With MACE-MPA-0+D3(BJ) (machine-learned potential), we obtain for BaSrOTe [P4/mmm] a Voigt–Reuss–Hill shear modulus of 27.60 GPa, a Young's modulus (Voigt–Reuss–Hill average) of 67.64 GPa, an elastic tensor component C11 of 87.63 GPa, an elastic tensor component C12 of 33.57 GPa, an elastic tensor component C13 of 10.32 GPa and an elastic tensor component C33 of 87.95 GPa. Calculations on tetragonal Fe9PtPd2 [P4/mmm] with MACE-MPA-0 (machine-learned potential) yield a Voigt–Reuss–Hill shear modulus of 41.88 GPa, a Young's modulus (Voigt–Reuss–Hill average) of 114.8 GPa, an elastic tensor component C11 of 168.5 GPa, an elastic tensor component C12 of 136.9 GPa, an elastic tensor component C13 of 138.6 GPa and an elastic tensor component C33 of 163.9 GPa. Calculations on orthorhombic Ag5PS4I2 [Amm2] with PET-OMat-S (machine-learned potential) yield a Voigt–Reuss–Hill shear modulus of 9.64 GPa, a Young's modulus (Voigt–Reuss–Hill average) of 26.26 GPa, a Hill-averaged Poisson ratio of 0.362, a longitudinal wave velocity of the polycrystalline aggregate of 2.906 km s⁻¹, a polycrystalline shear wave velocity of 1.350 km s⁻¹ and a Debye temperature (elastic) of 155.0 K. With MACE-MPA-0 (machine-learned potential), we obtain for orthorhombic WAg [Cmmm] (remark: doubtful: it relaxed to a cell whose proportions differ from the given one's by over 8%) a Voigt–Reuss–Hill shear modulus of 41.88 GPa and a Young's modulus (Voigt–Reuss–Hill average) of 117.5 GPa. Calculations on trigonal In5ScN6 [P31m] with PET-OMat-S+D3(BJ) (machine-learned potential) yield a Voigt–Reuss–Hill shear modulus of 53.61 GPa, a Young's modulus (Voigt–Reuss–Hill average) of 141.3 GPa, an elastic tensor component C11 of 206.8 GPa, an elastic tensor component C12 of 102.5 GPa, an elastic tensor component C13 of 86.17 GPa and an elastic tensor component C33 of 200.1 GPa. With Stillinger-Weber (force field), we obtain for trigonal Cd2Hg6S5Se3 [P3m1] a Voigt–Reuss–Hill shear modulus of 25.22 GPa, a Young's modulus (Voigt–Reuss–Hill average) of 66.54 GPa, an elastic tensor component C11 of 97.07 GPa, an elastic tensor component C12 of 45.28 GPa, an elastic tensor component C13 of 41.33 GPa and an elastic tensor component C33 of 101.6 GPa. With PET-MAD-S 1.6 (machine-learned potential), we obtain for wurtzite gallium phosphide a Voigt–Reuss–Hill shear modulus of 50.42 GPa, a Young's modulus (Voigt–Reuss–Hill average) of 124.9 GPa, an energy difference ΔE with respect to the zincblende phase of 7.94 meV per atom, a Hill-averaged Poisson ratio of 0.239, a theoretical Vickers hardness (Hv, empirical model) of 7.613 GPa and a longitudinal wave velocity of the polycrystalline aggregate of 5.963 km s⁻¹. Measurements on GaP (F-43m) find a shear modulus of 55.3 GPa (isotropic average of measured elastic constants), a Young's modulus of 140 GPa, a Poisson's ratio of 0.31 (single crystal), a Knoop hardness of 8.34 GPa and a longitudinal speed of sound of 6.32 km/s (298 K). Calculations on α-SnO [P4/nmm] with rVV10 yield a Voigt–Reuss–Hill shear modulus of 22.21 GPa, a Young's modulus (Voigt–Reuss–Hill average) of 56.07 GPa, an elastic tensor component C11 of 89.69 GPa, an elastic tensor component C12 of 80.37 GPa and an elastic tensor component C13 of 16.33 GPa. Calculations on orthorhombic SnGe2TiO8 [Cmm2] with PET-MAD-S 1.6 (machine-learned potential) yield a Voigt–Reuss–Hill shear modulus of 123.1 GPa and a Young's modulus (Voigt–Reuss–Hill average) of 312.3 GPa. With MEAM (force field), we obtain for face-centered cubic iridium a Voigt–Reuss–Hill shear modulus of 225.0 GPa, a Young's modulus (Voigt–Reuss–Hill average) of 561.7 GPa, an elastic tensor component C11 of 600.5 GPa, an elastic tensor component C12 of 257.4 GPa and an elastic tensor component C44 of 269.8 GPa. In the lab, it shows a shear modulus of 220.6 GPa, a Young's modulus of 524 GPa (bulk value), a C11 of 600 GPa (fcc, single crystal, 298 K), a C12 of 242 GPa (fcc, 298 K) and a C44 of 262 GPa (fcc). Calculations on MnNbP2 [P-3m1] with PET-OMat-S (machine-learned potential) yield a Voigt–Reuss–Hill shear modulus of 90.31 GPa, a Young's modulus (Voigt–Reuss–Hill average) of 222.8 GPa, an elastic tensor component C11 of 181.9 GPa, an elastic tensor component C12 of 67.34 GPa, an elastic tensor component C13 of 136.3 GPa and an elastic tensor component C33 of 349.8 GPa. Calculations on rhombohedral RbLiTa2O6 [R3m] with MACE-MPA-0 (machine-learned potential) yield a Voigt–Reuss–Hill shear modulus of 25.03 GPa, a Young's modulus (Voigt–Reuss–Hill average) of 70.72 GPa and a Hill-averaged Poisson ratio of 0.413.